Calculated properties

NaMnO2 [P2/c], Zn substituting for Mn, 1 in 8; RPBE; total spin magnetic moment of the cell: 3 μ_B; largest on-site spin moment: 3.562 μ_B
β-Si3N4 [P6_3/m, hexagonal], O-on-N substitution (site 1 of 2), 1/16 substitution; DFT-PBEsol; unit-cell parameter a: 7.580 Å; c-axis lattice parameter: 2.967 Å; average distance from the impurity site to the 3 nearest atoms: 1.803 Å; relative change in volume per atom: 0.663 %
SrCaZn4P4 [C2/m]; PET-OMat-S (machine-learned potential); Hill-averaged shear modulus G_H: 41.49 GPa; isotropic Young's modulus in the Voigt–Reuss–Hill (VRH) scheme: 102.1 GPa; maximum phonon frequency at Γ (simulation cell): 307.2 cm-1; energy of mixing ΔE_mix (reference states: CaZn2P2 and SrZn2P2, both in space group P-3m1): 5.481 meV per atom; isotropic Poisson ratio (VRH): 0.231; aggregate compressional wave velocity V_P: 5.301 km/s
CrB-type YGe [Cmcm, orthorhombic]; PW91; electronic DOS in a window of about ±0.2 eV centered on the Fermi energy: 0.516 states/eV per atom; ⟨v_F⟩: 4.458 10⁵ m/s
FeRu [P4/mmm, tetragonal]; MACE-MPA-0 (machine-learned potential); bulk modulus B: 189 GPa
(11-20)-oriented InAl2P3 surface [P3m1, trigonal], film thickness 8.0 Å; PBEsol+D3(BJ); electron affinity (EA): 4.10 eV
Al4P3N [P-43m, cubic]; DFT-PBEsol; cell volume per atom: 17.4 Å³ per atom
ordered Mg0.4Zn0.6Te [R3m, rhombohedral]; PBE+U; calculated bandgap energy: 1.69 eV
D022 VNi3; MEAM (force field); cell volume per atom: 12.0 Å³ per atom; vs measured: volume 11.14 Å³/atom (diffraction)
ordered Ge0.5Si0.5O2 [Pc, monoclinic], Ga-on-Si substitution, 1/4 substitution; DFT (LDA); unit-cell parameter a: 5.014 Å; lattice constant b: 5.113 Å; c-axis lattice parameter: 8.557 Å; average distance from the impurity site to the 4 nearest atoms: 1.814 Å; relative change in volume per atom: 2.371 %
(110)-oriented cubic AlN surface [F-43m, cubic], film thickness 9.2 Å; DFT (r2SCAN); electron affinity (EA): 2.61 eV; vs measured: AlN (P63mc): electron affinity 1.9 eV
GeSi2N4 [P21/m], (010) surface, 5.9 Å film; HSE06@PBE; electron affinity (EA): 4.10 eV
(101)-oriented CuO surface [P4_2/mmc, tetragonal], film thickness 10.1 Å; r2SCAN+D3(BJ); vacuum work function: 5.49 eV; vs measured: CuO (tenorite, C2/c): work function 5.3 eV
YScInN3 [Imm2, orthorhombic]; DFT-PBEsol; cell volume per atom: 12.7 Å³ per atom
TaNbO5 [P2/m, monoclinic], neutral Nb-site vacancy, supercell size: 28 atoms; DFT-PBEsol; total spin magnetic moment of the cell: 2.998 μ_B
Bi3SbTe6 [Pm, monoclinic]; PBE+D3(BJ); mass density: 7.491 g/cm3; mean NN distance: 3.061 Å; unit-cell parameter a: 7.548 Å; lattice constant b: 4.345 Å; c-axis lattice parameter: 10.52 Å; angle between the a and c axes of the conventional cell: 103.4 °
β-Ge3N4 [P63/m], (0001) surface, 4.7 Å film; DFT-PBE; mean NN distance: 1.816 Å; separation of the film's two opposite outermost atomic planes: 3.858 Å; minimum interatomic distance: 1.762 Å
ordered Ga0.5Al0.5N [Cm, monoclinic], C-on-N substitution (site 2 of 6), 1/12 substitution; PBEsol+D3 (remark: doubtful: it includes the strain energy of another functional's geometry); substitution energy E_sub: 4.58 eV
WSiC2 [R3m], (11-20) surface, 9.3 Å film; PET-MAD-S 1.6 (machine-learned potential); surface energy: 2.37 J m⁻²
Si3CGe2 [P3m1, trigonal], neutral antisite C on the Ge sublattice (site 1 of 2), 24-atom supercell, referenced to the pure elements; RPBE (remark: doubtful: it includes the strain energy of another functional's geometry); formation energy: -0.44 eV
(110)-oriented BC2N surface [P222_1, orthorhombic], film thickness 10.2 Å; DFT-PBE; electron affinity (EA): 5.14 eV
(100)-oriented ordered Hf0.5Ti0.5O2 surface [Pmn2_1, orthorhombic], film thickness 3.9 Å; DFT-PBE; E_vac − E_VBM: 7.65 eV
Co2NiSi6 [Immm], (100) surface, 7.6 Å film; PW91; electronic DOS in a window of about ±0.2 eV centered on the Fermi energy: 0.538 states/eV per atom
AgIn [P-6m2], (11-20) surface, 6.4 Å film; DFT-PBEsol; surface energy: 0.61 J m⁻²
Zr3N2 [R-3c, rhombohedral]; DFT-PBE; heat of formation: -1.45 eV per atom
Zr2Ta5C7 [P-1, triclinic], neutral antisite Zr on the Ta sublattice (site 3 of 3), supercell size: 28 atoms; DFT (r2SCAN); electronic DOS in a window of about ±0.4 eV centered on the Fermi energy: 0.275 states/eV per atom
(110)-oriented Heusler FeCo2Ge surface, film thickness 8.0 Å; DFT-PBEsol; vacuum work function: 4.83 eV
AuCuSn2 [Pnnm], (010) surface, 3.6 Å film; PET-OMat-S (machine-learned potential); surface energy: 0.53 J m⁻²
zinc-blende CdSe [F-43m], (110) surface, 4.4 Å film; HSE06@PBE; calculated bandgap energy: 2.66 eV; vs measured: bulk CdSe (sphalerite, F-43m): band gap 1.7 eV (300 K, direct)
(100)-oriented Sc3CoC4 surface [Immm, orthorhombic], film thickness 6.8 Å; DFT (r2SCAN); surface energy: 2.34 J m⁻²
(10-10)-oriented hexagonal Pd2Ge surface, film thickness 5.8 Å; DFT-PBEsol; vacuum work function: 4.77 eV
SnGeSi2O8 [C2], Fe substituting for Ge, 1 in 4; r2SCAN+rVV10 (remark: doubtful); calculated largest E_g near the Fermi energy: 1.225 eV